Calculated properties

* HfMoS3Te (space group P3m1, No. 156), +1.6% (0001) biaxial strain: r2SCAN+rVV10 volume 22.3 Å³/atom
* ordered Cs0.5Rb0.5TlHgS2 (space group P2, No. 3): optB88-vdW hole mass (harmonic mean over directions) 1.067 m_e
* KAuO2 (space group Cmcm), +0.75% biaxial strain in the (001) plane: DFT (PBEsol) volume 19.5 Å³/atom [experimental value: unstrained KAuO2 (Pmmm): volume = 15.75 Å³/atom (diffraction)]
* CS2 (space group C2/c, No. 15): HSE06+D3(BJ) calculated smallest direct gap 3.747 eV
* ordered BeSe0.5Te0.5 (space group I-42d, No. 122), +2.25% (100) biaxial strain: GFN1-xTB (tight binding) volume 19.7 Å³/atom
* CaMnSe2O8 (space group C2/m, No. 12): LDA+U magnetic moment 0.42 μB/atom
* Y2NiIn (space group P4/mmm, No. 123): r2SCAN meta-GGA resistivity times mean free path, ρλ (along c) 14.35 10⁻¹⁶ Ω m²
* La2PdIrMg4 (space group Amm2, No. 38): DFT (PBEsol) (remark: without LO-TO splitting) highest zone-center phonon 261 cm-1
* Pb3SnS4 (space group C2/m, No. 12): HISS calculated band gap 0.63 eV
* Bi2O3 (space group R3m, No. 160): SevenNet-l3i5+D3(BJ) (machine-learned potential) volume 19.7 Å³/atom [experimental value: Bi2O3 (P-421c): volume = 16.91 Å³/atom (diffraction)]
* ordered ZnSi0.25Ge0.75N2 (space group P1, No. 1): DFT (PBEsol) hole mass (harmonic mean over directions) 0.625 m_e, shear modulus (Hill average) 102.7 GPa, Young's modulus (Hill average) 260.4 GPa, highest zone-centre vibration of the computed cell 829.4 cm⁻¹, energy of mixing from ZnSiN2 and ZnGeN2 in the Pna21 structure 3.802 meV/atom, Poisson's ratio (Hill average) 0.268
* InGa2P3 (space group Cc, No. 9): DFT (PBEsol) formation energy -0.33 eV/atom
* Ba2SrTiSn2O9 (space group P-3m1): r2SCAN meta-GGA mean electronic relative permittivity 4.543, long-wavelength refractive index (mean over directions) 2.131, birefringence (extraordinary less ordinary index) -0.015
* RbYS2 (space group P6_3/mmc, No. 194): rev-vdW-DF2 (remark: without LO-TO splitting) highest zone-center phonon 311 cm-1
* Pt2AgB (space group P-3m1): SevenNet-0 (machine-learned potential) volume 15.1 Å³/atom
* Sc3Cu2Zn (space group P4/mmm, No. 123): r2SCAN meta-GGA lattice constant a 3.251 Å, lattice constant c 9.910 Å, density 5.190 g/cm³, mean distance to the nearest neighbour 2.811 Å, shortest distance from Cu to its first shell of neighbours 2.790 Å, longest distance from Cu to its first shell of neighbours 2.827 Å
* Co2AlSi2 (space group P-3m1, No. 164), +1% (0001) biaxial strain: DFT (PBEsol) lowest optical phonon at the zone centre (negative if imaginary) 206.5 cm⁻¹
* BeZnTe2 (space group Pmc21): LMBJ electron effective mass 0.35 m_e
* TaCu3 (space group Pm-3m, No. 221), in the TaCo3 lattice: SevenNet-l3i5 (machine-learned potential) lowest optical phonon at the zone centre (negative if imaginary) 140.5 cm⁻¹
* TiRuC (space group Pmn2_1, No. 31): r2SCAN+SOC volume 11.9 Å³/atom
* IrCuAl4 (space group C2/m, No. 12): MACE-MPA-0 (machine-learned potential) lowest optical phonon at the zone centre (negative if imaginary) 66.55 cm⁻¹
* TlNaTeBr4Cl2 (space group C2): rSCAN (remark: doubtful: it includes the strain energy of another functional's geometry) formation energy -1.01 eV/atom
* OsB (space group Immm, No. 71): r2SCAN meta-GGA electron-phonon coupling constant λ 0.319, electrons' mean free path at 300 K 12.42 nm
* YSc3Ag4 (space group P4/mmm, No. 123): HSE06 hybrid DFT calculated band gap 0.00 eV
* Li2BaGeSe2S2 (space group Fmm2, No. 42): HSE06 hybrid DFT lowest optical phonon at the zone centre (negative if imaginary) 71.77 cm⁻¹
* ZnMgPtSb (space group F-43m, No. 216), in the LiMgPtSb lattice: N12-SX density of states within about 0.2 eV of the Fermi level 0.402 states/eV per atom, mean Fermi velocity 9.344 10⁵ m/s
* Al2In2AsBi3 (space group Pmm2, No. 25): HSE06 hybrid DFT formation energy -0.13 eV/atom
* KNaCu2Se2 (space group P-3m1): r2SCAN+D3(BJ) volume 21.2 Å³/atom
* BaMg2S3 (space group Immm, No. 71): r2SCAN meta-GGA volume 23.1 Å³/atom
* FeTiF6 (space group P-1, No. 2): HSE06 hybrid DFT (remark: not the ground state) magnetic moment 0.00 μB/atom
* W2Re (space group Cmmm): r2SCAN meta-GGA (remark: without LO-TO splitting) highest zone-center phonon 208 cm-1
* CsYSSe (space group R3m, No. 160): PET-OMAD-S (machine-learned potential) bulk modulus 41 GPa